Calculated properties

CoNi5Mg2C2 (space group #139) by SevenNet-0 (machine-learned potential) → volume 11 Å³ per atom
Nb4VCrMn6 (space group #139) by MACE-MPA-0 (machine-learned potential) → volume 14 Å³ per atom
Sn3Ge8Pb (space group #156) by rVV10 → volume 29 Å³ per atom
AlB2-type HfB2 (space group P6/mmm) by MACE-MPA-0 (machine-learned potential) → volume 10 Å³ per atom [experimental value: volume = 9.90 Å³/atom (diffraction)]
RbCaSbCl6 (space group #149) by HISS+SOC → volume 34 Å³ per atom
Bi2Se2IBr (space group Pm), +2.4% uniaxial strain along [001] by HSE06+D3 → volume 35 Å³ per atom
TlAlS2 (space group #140) by hybrid DFT (HSE06) → volume 25 Å³ per atom
Rb4Br3I (space group #65) by DFT (PBEsol) → volume 42 Å³ per atom
YAlSi (space group Cmcm) by hybrid DFT (HSE06) → volume 22 Å³ per atom [experimental value: volume = 19.57 Å³/atom (diffraction)]
CsRb3As4H4 (space group #1) by DFT (PBEsol) (remark: doubtful: it relaxed to a cell whose proportions differ from the given one's by over 8%) → volume 26 Å³ per atom
HfZr2Ti3Nb3Ga3 (space group #35) by DFT (PBEsol) → volume 17 Å³ per atom
Y3ScPt4 (space group #123) by hybrid DFT (HSE06) → volume 20 Å³ per atom
delafossite silver aluminum oxide (space group #166), pressure: 1.5 GPa by DFT (LDA) → volume 11 Å³ per atom [experimental value: AgAlO2 (P63/mmc) at ambient pressure: volume = 11.09 Å³/atom (diffraction)]
Cu2P (space group Fm-3m) by DFT (PBEsol) → volume 13 Å³ per atom
Co3NiGeSi3 (space group #146) by hybrid DFT (HSE06) → volume 11 Å³ per atom
CrMn2Ni (space group #123), uniaxial strain ∥ [100]: +1.5% by PET-OMat-S (machine-learned potential) → volume 12 Å³ per atom
Ba2IrZnN (space group #123), uniaxial strain ∥ [110]: +1% by rev-vdW-DF2 → volume 26 Å³ per atom
Ti2Pt2NiCuAl2 (space group #115), uniaxial strain ∥ [001]: -2% by DFT (PBEsol) → volume 14 Å³ per atom
VRuAgZn (space group F-43m) by HSEsol → volume 14 Å³ per atom
CsLuScF7 (space group #38) by DFT (PBEsol) → volume 16 Å³ per atom
MgHg5Se4Te2 (space group #156), under biaxial strain of -1% in the (0001) plane by DFT (PBEsol) → volume 30 Å³ per atom
Bi2VSbO8 (space group #82) by DFT (r2SCAN) → volume 13 Å³ per atom
Cs2RbKCl2F2 (space group #10) by PBEsol+D3(BJ) → volume 30 Å³ per atom
Be2Zn2Se3Te (space group #160) by PET-MAD-S 1.6 (machine-learned potential) → volume 21 Å³ per atom
Ni3InSn2 (space group #191), under biaxial strain of +1.5% in the (0001) plane by PET-OMat-S (machine-learned potential) → volume 18 Å³ per atom
La2Pb2SO3Cl2 (space group #6) by DFT (r2SCAN) → volume 24 Å³ per atom
L10 PtPd (space group P4/mmm) by DFT (LDA) → volume 14 Å³ per atom
AlB3P2Sb2 (space group #35), pressure: 3 GPa by DFT (r2SCAN) → volume 17 Å³ per atom
Sn3SiO8 (space group #148) by DFT (r2SCAN) → volume 10 Å³ per atom
Ga4Sb3P (space group #215), uniaxial strain ∥ [111]: -1.5% by DFT (PBEsol) → volume 26 Å³ per atom
RuNi2Cu (space group #187), uniaxial strain ∥ [1-100]: -0.75% by DFT (r2SCAN) → volume 12 Å³ per atom
K2BrI (space group R-3m) by DFT (r2SCAN) → volume 40 Å³ per atom